Q: What does HSE06 give for a (100) film of TaWMo (thickness ≈ 13 Å, Ti substituted for the outermost Mo)?
A: The calculated bandgap energy is 0.00 eV.

Task: estimate the HSE06 result for a (010) film of FeCo2B (thickness: approx. 10 Å).
Answer: calculated bandgap energy 0.00 eV

Q: What does HSE06 give for Li4OBr2 (Fmmm)?
A: The calculated bandgap energy is 6.06 eV.

Q: What does HISS give for orthorhombic CrRu3 (100) (Imm2) (5.3 Å thick)?
A: The calculated bandgap energy is 0.00 eV.

Q: What does SCAN+rVV10 give for orthorhombic lanthanum orthoniobate (110) (Cmc21) (7.6 Å thick)?
A: The calculated bandgap energy is 3.97 eV.
Experimentally, LaNbO4 (C2/c) has an optical gap of 4.35 eV (from a fit that allows for excitons, at an unstated temperature, by diffuse reflectance, on a powder).

Task: estimate the rev-vdW-DF2 result for a sheet of SnO2 (P-3m1) (3 layers).
Answer: calculated bandgap energy 2.03 eV
As measured, bulk SnO2 (phase not stated) has a band gap of 3.6 eV (bulk, approximate).

Q: What does HISS give for the (10-10) surface of CaSb (P63/mmc) (4.1 Å film)?
A: The calculated bandgap energy is 0.00 eV.

Task: estimate the HSEsol result for trigonal RuCo3 (P-3m1).
Answer: calculated bandgap energy 0.00 eV

Task: estimate the HSE06 result for the (10-10) surface of MgScPt (P-62m) (18.4 Å film).
Answer: calculated bandgap energy 0.00 eV

Q: What does HSE06 give for Co2Ni3Al5 (C2/m)?
A: The calculated bandgap energy is 0.00 eV.

Task: estimate the LDA result for tetragonal ZrTiCoPd (110) (P4mm) (6.3 Å thick).
Answer: calculated bandgap energy 0.00 eV

Q: What does PBE0 give for monoclinic ordered Zn0.5Cd2.5BeS2Te2 (Cm)?
A: The calculated bandgap energy is 2.18 eV.

Q: What does HISS+SOC give for orthorhombic ordered Cs0.2Rb0.8I (100) (Immm) (7.8 Å thick)?
A: The calculated bandgap energy is 4.17 eV.

Task: estimate the HSE06 result for monoclinic CaSc2Zn9 (100) (C2/m) (8.5 Å thick).
Answer: calculated bandgap energy 0.00 eV

Task: estimate the BEEF-vdW result for L12 VCo3.
Answer: calculated bandgap energy 0.00 eV

Task: estimate the HISS result for trigonal HfNi2As2 (P-3m1).
Answer: calculated bandgap energy 0.00 eV

Task: estimate the HSE06 result for a sheet of MnSnSe4 (C2/m) (1 layer) (remark: doubtful).
Answer: calculated bandgap energy 0.53 eV

Q: What does LC-ωPBE give for rock-salt yttrium(III) nitride?
A: The calculated bandgap energy is 5.80 eV.
Experimentally, it has a band gap of 1.5 eV.

Task: estimate the rVV10 result for monoclinic ordered Sb2Se0.5S0.5Te2 (Pm).
Answer: calculated bandgap energy 0.15 eV

Q: What does SCAN+rVV10 give for monoclinic InGa2P2Sb (010) (Cm) (8.2 Å thick)?
A: The calculated bandgap energy is 1.29 eV.

Task: estimate the HLE16 result for a (001)-oriented surface of monoclinic barium molybdate(VI) (P21/m) (22.4 Å thick).
Answer: calculated bandgap energy 3.89 eV
When bulk BaMoO4 (I41/a) is measured, the band gap is 4.43 eV (Urbach fit of absorption edge).

Task: estimate the r2SCAN+SOC result for orthorhombic SrPt2In3 (Cmcm).
Answer: calculated bandgap energy 0.00 eV

Task: estimate the SG4 result for tetragonal PtCu4 (110) (I4/mmm) (7.7 Å thick).
Answer: calculated bandgap energy 0.00 eV

Q: What does HSE06 give for KAgCl3 (C2/c)?
A: The calculated bandgap energy is 0.00 eV.